Crystal	Space group	measured	Functional	Remark	Formation energy [eV/atom]
VCoNiSi3	R3m, no. 160	-	PBEsol	-	-0.49
FeTeS	Pmn21, no. 31	-	PBEsol	-	-0.40
Ti2NbN3	I4/mmm, no. 139	-	PBE	doubtful: it includes the strain energy of another functional's geometry	-1.45
RhCo2	Immm, no. 71	-	LDA	doubtful: it includes the strain energy of another functional's geometry	0.15
orthorhombic tridymite (silicon dioxide)	C2221, no. 20	SiO2 (phase not stated): formation enthalpy -910.9 kJ/mol (298 K)	LDA	doubtful: it includes the strain energy of another functional's geometry	-3.13
Mg2BiSb3O12	Cmm2, no. 35	-	r2SCAN	-	-1.81
rock-salt HfN	Fm-3m	formation enthalpy -369.3 kJ/mol (298 K)	r2SCAN+SOC	doubtful: it includes the strain energy of another functional's geometry	-1.87
PbSiGe2	I-42d, no. 122	-	PBEsol	doubtful: it includes the strain energy of another functional's geometry	0.17
Mg2CdZn3O6	Cm, no. 8	-	PBEsol	-	-1.81
Ag12Sn3Sb	Pmm2, no. 25	-	PBEsol	-	-0.04
Pb2Si3C5	C2, no. 5	-	PET-OMat-S (machine-learned potential)	-	0.49
orthorhombic barium dihydride	-	formation enthalpy -0.6174 eV/atom (298 K, standard enthalpy quoted from the National Bureau of Standards tables)	WC	doubtful: it includes the strain energy of another functional's geometry	-0.54